First-principles data

IrAl3 (space group C2/m)
functional: PBEsol
volume: 14.5 Å³ per atom

In4Ga2Al2Sb3As5 (space group Amm2)
functional: MACE-MPA-0 (machine-learned potential)
volume: 28.8 Å³ per atom

Mg4AsBr4Cl (space group P-6)
functional: LDA
volume: 26.3 Å³ per atom

Pt4Pd (space group C2/m)
functional: EAM (force field)
volume: 14.9 Å³ per atom

GaAlNP (space group Cm)
functional: PBEsol
volume: 15.0 Å³ per atom

CuNiZn2 (space group P4/mmm)
functional: PET-OMat-S (machine-learned potential)
volume: 12.4 Å³ per atom

diamond cubic Si (space group Fd-3m)
functional: PBE
volume: 20.7 Å³ per atom
experiment: volume = 20.02 Å³/atom (diffraction)

Cd2Zn3S5 (space group R3m)
functional: MACE-MPA-0 (machine-learned potential)
volume: 22.5 Å³ per atom

Ca2TeSe (space group P4/mmm)
functional: PBEsol
volume: 28.4 Å³ per atom

SnHf3O8 (space group C2/m)
functional: PBE
volume: 12.7 Å³ per atom

1T-IrTe2
functional: PBE+D3(BJ)
volume: 23.7 Å³ per atom
experiment: IrTe2 (C2): volume = 23.77 Å³/atom (100 K, diffraction)

Mo3CrN4 (space group P-3m1)
functional: PET-OMat-S (machine-learned potential)
volume: 9.7 Å³ per atom